When MnRhCoSi [F-43m] (under biaxial strain of -3% in the (001) plane) is calculated with WC, the average DOS within approximately ±0.2 eV of the Fermi level is 0.539 states/eV per atom, the avg. Fermi velocity v$_F$ is 3.412 10⁵ m/s, the near-E$_F$ spin polarization is 2.77 % and the maximum spin magnetic moment on a single atom is 3.172 Bohr magnetons. When In$_2$AlAs$_2$Sb [P-3m1] (under biaxial strain of -1.5% in the (0001) plane) is calculated with LDA, the average DOS within approximately ±0.2 eV of the Fermi level is 0.460 states/eV per atom. When Hf2OCl5 [I4/mmm] (-1% biaxial strain in the (001) plane) is calculated with PBEsol, the average DOS within approximately ±0.2 eV of the Fermi level is 0.298 states/eV per atom, the strain energy per atom is 2.945 meV per atom and the average in-plane stress (σ$_{xx}$ + σ$_{yy}$)/2 (tensile > 0) is -1.690 GPa. When NiAgRh$_5$ [R3m] (keeping the NiAgCu$_5$ lattice) is calculated with r2SCAN, the average DOS within approximately ±0.2 eV of the Fermi level is 1.070 states/eV per atom. When Re5Si [Cmmm] (on the lattice of Re5Ga) is calculated with HSE06, the average DOS within approximately ±0.2 eV of the Fermi level is 0.695 states/eV per atom. We ran HSE06 on BaAgAl3 [I4mm] and found that its average DOS within approximately ±0.2 eV of the Fermi level is 0.373 states/eV per atom, its shear modulus (VRH average) is 34.16 GPa, its modulus of elasticity (Hill average) is 84.97 GPa, its elastic tensor component C$_{11}$ is 107.5 GPa, its elastic tensor component C$_{12}$ is 18.25 GPa and its elastic tensor component C$_{13}$ is 40.39 GPa. When CrRuTe [Cmcm] (at p = 4 GPa) is calculated with rVV10, the average DOS within approximately ±0.2 eV of the Fermi level is 1.125 states/eV per atom. We ran r2SCAN on YSc2Ge4 [Immm] (on the lattice of YSc2Si4) and found that its average DOS within approximately ±0.2 eV of the Fermi level is 0.300 states/eV per atom, its shear modulus (VRH average) is 56.91 GPa, its modulus of elasticity (Hill average) is 147.8 GPa, its ν (Hill average) is 0.298, its longitudinal sound velocity v$_l$ (polycrystalline) is 5.723 km/s and its polycrystalline transverse sound velocity is 3.068 km/s. We ran r2SCAN on ordered Mg$_{0.5}$Zn$_{1.5}$La [P4/mmm] ([110]–[001] shear strain: +4.5%) and found that its average DOS within approximately ±0.2 eV of the Fermi level is 0.759 states/eV per atom, its strain energy per atom is 4.323 meV per atom and its shear stress τ is 1.333 GPa. We ran r2SCAN on AlB$_4$Sb$_3$As$_2$ [R3m] and found that its average DOS within approximately ±0.2 eV of the Fermi level is 0.161 states/eV per atom. We ran HSE06 on ScCo$_2$Ga [Cmcm] and found that its average DOS within approximately ±0.2 eV of the Fermi level is 0.208 states/eV per atom, its near-E$_F$ spin polarization is 53.31 % and its maximum spin magnetic moment on a single atom is 1.573 Bohr magnetons. We ran r2SCAN on Co2B [I4/mcm] (+0.5% uniaxial strain along [110]) and found that its average DOS within approximately ±0.2 eV of the Fermi level is 0.572 states/eV per atom, its near-E$_F$ spin polarization is -65.08 % and its maximum spin magnetic moment on a single atom is 1.462 Bohr magnetons. Experimentally, unstrained Co2B (tetragonal CuAl2-type, I4/mcm) has an ordered moment of 0.8 μB (for Co). We ran vdW-DF-C09 on ZrRhGa [P63/mmc] and found that its average DOS within approximately ±0.2 eV of the Fermi level is 0.571 states/eV per atom and its structural energy difference relative to the P-62m form is 54.91 meV per atom. When Sc$_5$In$_3$ [Cmmm] is calculated with TM, the average DOS within approximately ±0.2 eV of the Fermi level is 1.254 states/eV per atom. When Pd$_3$Fe [P6$_3$/mmc] is calculated with r2SCAN, the average DOS within approximately ±0.2 eV of the Fermi level is 0.488 states/eV per atom, the near-E$_F$ spin polarization is -40.40 % and the maximum spin magnetic moment on a single atom is 3.499 Bohr magnetons. Experiment gives Pd3Fe (AuCu3 type, Pm-3m) an ordered moment of 2.73 μB (for Fe, literature value, atomic order possibly incomplete). When CdSnS [P2$_1$/m] is calculated with optB86b-vdW, the average DOS within approximately ±0.2 eV of the Fermi level is 0.269 states/eV per atom.